Calculated properties

At the r2SCAN+rVV10 level, InBiS3 [#36] shows a calculated direct gap E_g^dir of 1.99 eV. In the lab, InBiS3 (Pnma) shows a band gap of 1.3 eV (film, 500 nm, optical absorption).